C2MoTc2 [#194] / DFT-r2SCAN / volume: 10.9 Å³/atom
As4GeSnZn2 [#82] / DFT-HSE06 / calculated least direct gap: 0.88 eV
Hg2Y [#189] / DFT-PBEsol / volume: 23.1 Å³/atom [measured: Hg2Y (P6/mmm): volume 23.23 Å³/atom (diffraction)]
Bi2Mg4O9 [#165] / DFT-r2SCAN / magnetic moment: 0.00 μB/atom
PdIBr [P41212], temperature: 300 / DFT-r2SCAN / lattice thermal conductivity in its best direction at 300 K by the Boltzmann equation in r2SCAN: 0.61 W/(m K) / mean lattice thermal conductivity with one isotope of each element at 300 K by the Boltzmann equation in r2SCAN: 0.58 W/(m K) / share of the heat-carrying phonons' scattering that is by four-phonon collisions at 300 K by the Boltzmann equation in r2SCAN: 12.8 % / free path beyond which half of the heat is carried at 300 K by the Boltzmann equation in r2SCAN: 21.0 nm / lattice thermal conductivity along a at 300 K by the Boltzmann equation in r2SCAN: 0.56 W/(m K) / lattice thermal conductivity along b at 300 K by the Boltzmann equation in r2SCAN: 0.56 W/(m K)
ZnBe26O27 [F-43m] / DFT-r2SCAN / density: 3.21 g/cm³ / energy above competing phases: 30 meV/atom / cohesive energy: 6.18 eV/atom
MoS4W [#187] / HSE06+D3 / calculated least direct gap: 2.04 eV / calculated band gap with spin-orbit coupling: 1.27 eV / density: 6.70 g/cm³ / energy above competing phases: 9 meV/atom [measured: Mo0.5W0.5S2 (alloy, P63/mmc): smallest direct gap 1.86 eV (300 K, A exciton transition energy, exciton binding not added); MoS4W (alloy, P63/mmc): band gap 1.4 eV (photoluminescence at ambient conditions)]
B20Th3Y5 (11-1) [#1] / DFT-r2SCAN / surface energy: 1.61 J/m2
Mg4Al11Ge4BN20 [P1] / DFT-r2SCAN / bulk modulus: 194 GPa
P3PaSr2 [#71] / r²SCAN+rVV10 / shear modulus: 43 GPa / Young's modulus: 106 GPa
elemental silver [#12] / DFT-r2SCAN / formation energy: 0.03 eV/atom
Ti3P-type GeTa3, gap: HSE06, wavelength: 193, period: 100, width: 30, height: 150 / Meep, on r²SCAN / wire-grid extinction ratio at 193 nm: 26.0 dB / wire-grid transmittance at 193 nm: 30 %
Ca4Pb3Tl [#123] / DFT-r2SCAN / width of the hyperbolic range of photon energy: 0.00 eV / chroma C*: 28 / lightness L*: 85 / redness a*: 0.00 / yellowness b*: 28 / least plasma energy over polarisations: 6.03 eV
O8Os3 [#65] / r²SCAN+rVV10 / bulk modulus: 253 GPa
TaWOsB [Cmc21] / DFT-PBEsol / bulk modulus: 328 GPa
InS9 [#147] / time-dependent r²SCAN / main peak of electron energy loss by TDDFT: 18.8 eV
Rb6ZnTl6Sn6 [R-3], (10-11) surface / DFT-r2SCAN / surface energy: 0.18 J/m2
BeHgSe2 [#122] / DFT-HSE06 / calculated least direct gap: 1.89 eV / calculated band gap with spin-orbit coupling: 1.78 eV / density: 6.85 g/cm³ / energy above competing phases: 34 meV/atom
chalcopyrite cadmium germanium diphosphide / DFT-HSE06 / calculated band gap: 1.68 eV [measured: band gap 1.72 eV]
CsRbMgCd2Te4 [Ima2], gap: HSE06 / Meep, on r²SCAN+rVV10 with the gap of HSE06 / mask's difference in best focus between two pitches: 6.7 nm / contrast of the mask's dense lines: 95.4 %
Li2Nb3O6 [#193] / DFT-PBEsol / shear modulus: 77 GPa / Young's modulus: 194 GPa
ScNb5C6 [C2/m], spin-orbit: if heavy / linear response in r²SCAN / electron-phonon coupling λ in r2SCAN, with any correction for spin-orbit coupling: 0.69
CaO8Pt6 [#200], gap: HSE06, wavelength: 248, period: 100, width: 30, height: 150 / r²SCAN, with independent particles / film's refractive index n at 248 nm: 1.94 / film's extinction coefficient k at 248 nm: 1.46
Ag2MgSiTe4 [#82], temperature: 300 / DFT-r2SCAN / lattice thermal conductivity along c at 300 K by the Boltzmann equation in r2SCAN: 0.98 W/(m K)
Ge2O6Sn [#15] / DFT-r2SCAN / bulk modulus: 78 GPa
YTh3C4 [Cmmm] / DFT-PBEsol / volume: 17.8 Å³/atom
GeSiB38As38 [P3] / Boltzmann equation in r²SCAN / mean width of the phonons, as a share of their frequency, at 300 K by the Boltzmann equation in r2SCAN: 0.05 %
CuZnFe2S4 [I-42m] / DFT-r2SCAN / volume: 18.6 Å³/atom
B4RhRu2Tc [#187], spin-orbit: if heavy / linear response in r²SCAN / electron-phonon coupling λ in r2SCAN, with any correction for spin-orbit coupling: 0.30
strontium dioxide [#139] / DFT-HSE06 / calculated band gap: 4.76 eV
zinc-blende AlP [F-43m] / DD-RSH-CAM / calculated band gap: 2.50 eV [measured: band gap 2.45 eV (zincblende, 298 K, indirect)]
Mo3O7F2 [Amm2] / DFT-PBEsol / formation energy: -2.19 eV/atom